First-principles data

Mg2GeO4 (Imma) by PBEsol → m<sub>e</sub>* 0.35 m_e
trigonal SrLuZn<sub>2</sub>Ga<sub>2</sub> (P-3m1) by r2SCAN → ρ<sub>calc</sub> 6.815 g/cm³, avg. NN distance r<sub>NN</sub> 2.764 Å, cell parameter a 4.416 Å, lattice constant c 7.688 Å, mean distance d<sub>avg</sub> of the 12 nearest atoms from the Lu site 2.970 Å
trigonal Ba<sub>2</sub>BO<sub>3</sub>Br (P-3m1) by PBEsol → formation energy per atom -2.8 eV per atom
tetragonal NbCu<sub>2</sub>Ag (P4/mmm) by HSE06 → computed E<sub>g</sub> 0.0 eV
monoclinic CSi<sub>3</sub> (Cm) by r2SCAN → wavenumber of the lowest-lying optical phonon at the Brillouin zone centre (negative if imaginary) 122.9 cm-1
La3PSeS (C2) by vdW-DF-C09 (remark: doubtful: it includes the strain energy of another functional's geometry) → mixing energy relative to La<sub>3</sub>PSe<sub>2</sub> and La<sub>3</sub>PS<sub>2</sub> in the Immm structure 5.793 meV atom⁻¹
hexagonal CrAs<sub>2</sub> (chromium diarsenide) (P6<sub>3</sub>/mmc) by r2SCAN → computed E<sub>g</sub> 0.0 eV
Sr3CaO4 (Pm-3m) by sX-LDA → computed E<sub>g</sub> 4.6 eV
tetragonal Cd<sub>2</sub>GeSe<sub>4</sub> (I-42m), (001) biaxial strain, ε = +1.6% by r2SCAN → static dielectric constant ε<sub>0</sub> 10
tetragonal LuY<sub>3</sub>Ag<sub>2</sub> (P4/mmm) by PBEsol → V/N 25 Å3/atom
tetragonal Zr<sub>3</sub>S<sub>2</sub> (I4/mmm) by LDA → density of states within about 0.4 eV of the Fermi energy 0.581 states/eV per atom
monoclinic Ag<sub>2</sub>Al<sub>2</sub>Se<sub>3</sub>Te (C2) by LDA → harmonic mean of the directional hole effective masses 0.311 m_e
rhombohedral Cs<sub>4</sub>PI (R-3m) by HSE06 → wavenumber of the lowest-lying optical phonon at the Brillouin zone centre (negative if imaginary) 26.93 cm-1
α-vanadium pentoxide (Pmmn), shear strain of +0.75% between the [010] and [100] directions by r2SCAN (remark: doubtful: two programs disagree under PBEsol) → shortest V–neighbor distance in the first coordination shell 1.573 Å
tetragonal Ti<sub>2</sub>TaN<sub>3</sub> (I4/mmm) by PBEsol (remark: without LO-TO splitting) → maximum zone-center phonon frequency (no LO-TO splitting) 626 cm-1
orthorhombic Pt<sub>3</sub>In (Cmmm) by BEEF-vdW → V/N 17 Å3/atom; vs experiment: Pt3In (Pm-3m): volume = 15.86 Å³/atom (diffraction)
InGa5P4As2 (P3m1) by PBEsol → m<sub>e</sub>* 0.06 m_e
rhombohedral Hf<sub>2</sub>Nb<sub>3</sub>Pt (R-3m) by r²SCAN+SOC → formation energy per atom -0.4 eV per atom
Rb2Na2HgAs2 (R-3m), on the lattice of K2Na2HgAs2 by DD-r²SCANH → computed E<sub>g</sub> 2.0 eV
NiCu2In4 (R-3m), on the lattice of NiAu2In4 by PBEsol (remark: without LO-TO splitting) → maximum zone-center phonon frequency (no LO-TO splitting) 194 cm-1
tetragonal Mg<sub>3</sub>Sc<sub>2</sub>Fe (P4/mmm) by LAK → density of states within about 0.2 eV of the Fermi energy 0.365 states/eV per atom
tetragonal PdSe (palladium(II) selenide) (P4<sub>2</sub>/mmc), under 6 GPa pressure by vdW-DF3-opt1 → V/N 20 Å3/atom; vs experiment: PdSe (P42/mbc) at ambient pressure: volume = 19.50 Å³/atom (153 K, diffraction)
rhombohedral Sr<sub>3</sub>Sc<sub>4</sub>O<sub>9</sub> (R-3) by HSE06 (remark: without LO-TO splitting) → maximum zone-center phonon frequency (no LO-TO splitting) 759 cm-1
tetragonal Ti<sub>4</sub>IrAg (P4/mmm), under 8 GPa pressure by HSE06 → computed E<sub>g</sub> 0.0 eV